Q: What does r2SCAN meta-GGA give for Bi2O2Se [I4/mmm] (-1% uniaxial strain along [100])?
A: The cell parameter along the c axis is 12.31 Å, the theoretical density is 9.473 g/cm³, the ⟨d_NN⟩ is 2.505 Å, the shortest O–X distance (X in the first shell) is 2.309 Å, the d_max from O to its first coordination shell is 2.321 Å and the mean ε_trans is 0.314 %.
Measurements on unstrained Bi2O2Se (tetragonal layered, I4/mmm) find a = 3.88, c = 12.16 Å.

Task: estimate the HSE06 hybrid DFT result for Ta5Mo [P2/m].
Answer: theoretical band gap 0.00 eV

Task: estimate the HSE06 hybrid DFT result for ordered AuSn0.75Ge0.25As [P1].
Answer: average volume per atom 24.4 Å³ per atom

Q: What does HSEsol give for Cs3TlIn2O6 [C2/m]?
A: The theoretical band gap is 2.71 eV.

Q: What does PBEsol+D3 give for Ba2CdTe2F2 [P-4m2] (remark: without LO-TO splitting)?
A: The maximum zone-center phonon frequency (no LO-TO splitting) is 263 1/cm.

Task: estimate the HSE06 hybrid DFT result for ZrTi2Pd [P4/mmm].
Answer: near-Fermi-level density of states (DOS, window half-width ≈ 0.2 eV) 0.852 states/eV per atom and Fermi-surface average of v_F 3.376 10⁵ m/s

Q: What does PET-MAD-S 1.6 (machine-learned potential) give for Hf2TaTiN2 [Amm2] (remark: without LO-TO splitting)?
A: The maximum zone-center phonon frequency (no LO-TO splitting) is 589 1/cm.

Q: What does DFT (PBEsol) give for CuAg3Si2Se6 [P1] (at 1.5 GPa)?
A: The average volume per atom is 22.4 Å³ per atom.

Task: estimate the PET-OMat-S (machine-learned potential) result for ordered Ca2SnTe1.5Se1.5 [C2/m].
Answer: average volume per atom 30.2 Å³ per atom

Q: What does HSE06 hybrid DFT give for ordered Mo0.5W1.5Ta [P-3m1]?
A: The theoretical band gap is 0.00 eV.

Q: What does HISS give for Na2NiZnO4 [P2/m]?
A: The isotropic shear modulus μ (Hill approximation) is 76.73 GPa, the aggregate Young's modulus Y (VRH) is 194.1 GPa, the Hill-averaged Poisson ratio is 0.265, the v_L (polycrystal) is 6.984 km s⁻¹, the transverse acoustic velocity v_T in polycrystalline form is 3.949 km s⁻¹ and the Debye temperature from elastic wave velocities is 609.5 K.

Q: What does DFT (PBEsol) give for Ni2AuCu3 [P4/mmm]?
A: The average volume per atom is 11.9 Å³ per atom.

Q: What does HSE06 hybrid DFT give for Ga2PSb [Cm]?
A: The theoretical direct band gap is 1.106 eV.

Task: estimate the MN12-L result for MgZnGeSe4 [I-4].
Answer: theoretical band gap 1.99 eV

Task: estimate the HSE06+BSE result for GaAl2BN4 [I-42m] (6 GPa).
Answer: index of refraction n at a wavelength of 589 nm accounting for electron-hole attraction 2.278

Q: What does r2SCAN+D3(BJ) give for SbScSe2Te [Cm]?
A: The m_h* (harmonic average over directions) is 0.411 m₀.

Task: estimate the PBEsol+D3 result for Sr2HgP2 [I4/mmm].
Answer: average volume per atom 29.6 Å³ per atom

Task: estimate the DFT (PBEsol) result for chalcopyrite ZnGeAs2 (2 GPa).
Answer: theoretical direct band gap 0.322 eV
In experiments on ZnGeAs2 (I-42d) at ambient pressure, the band gap is 1.15 eV.

Task: estimate the PBE0 result for BeZnS2 [P-4m2] (under biaxial strain of +1.5% in the (001) plane).
Answer: theoretical band gap 4.89 eV

Q: What does r2SCAN meta-GGA give for ordered In0.2Ga0.8Sb [Imm2]?
A: The average volume per atom is 30.0 Å³ per atom.

Task: estimate the HSE12 result for VPtAl [F-43m].
Answer: theoretical band gap 1.25 eV

Task: estimate the HSE06 hybrid DFT result for MgZrRu4 [F-43m] (+3% biaxial strain in the (001) plane).
Answer: near-Fermi-level density of states (DOS, window half-width ≈ 0.2 eV) 0.675 states/eV per atom, strain energy 11.91 meV per atom and average of the two in-plane principal stresses (tension taken as positive) 4.216 GPa

Q: What does r2SCAN meta-GGA give for LaAgMgCd4 [P4/mmm]?
A: The formation energy per atom is -0.16 eV per atom.

Task: estimate the SevenNet-0 (machine-learned potential) result for ScV2Al4 [I4/mmm].
Answer: B_0 121 GPa

Task: estimate the HISS result for HfSi2 [P6222].
Answer: wavenumber of the lowest-lying optical phonon at the Brillouin zone centre (negative if imaginary) 107.4 1/cm

Q: What does DFT-LDA give for FePdPt2 [P4/mmm] (-0.75% uniaxial strain along [110])?
A: The near-Fermi-level density of states (DOS, window half-width ≈ 0.2 eV) is 1.212 states/eV per atom and the largest on-site spin moment is 3.074 Bohr magnetons.

Q: What does r2SCAN meta-GGA give for MgZr3 [Pmmn]?
A: The near-Fermi-level density of states (DOS, window half-width ≈ 0.2 eV) is 0.905 states/eV per atom.

Q: What does MS-PBEl give for ScCuIn [F-43m] (keeping the ScZnIn lattice)?
A: The near-Fermi-level density of states (DOS, window half-width ≈ 0.2 eV) is 1.084 states/eV per atom and the Fermi-surface average of v_F is 2.916 10⁵ m/s.

Q: What does DFT-LDA give for Ba [Im-3m] (under biaxial strain of -1.5% in the (001) plane)?
A: The average volume per atom is 53.5 Å³ per atom.
Measurements on unstrained Ba (Im-3m) find a volume of 63.44 Å³/atom (300 K, diffraction).

Task: estimate the r2SCAN0 result for Si2CGe [I-42d] ((001) in-plane biaxial strain of -2.25%, no out-of-plane cell relaxation).
Answer: theoretical band gap 2.07 eV

Task: estimate the DFT (PBEsol) result for Cd5MgS4TeSe [Pm].
Answer: average volume per atom 26.3 Å³ per atom

Task: estimate the HSE06 hybrid DFT result for ordered Cd0.5Zn0.5S0.75Se0.25 [R3m].
Answer: electron effective mass m* 0.17 m₀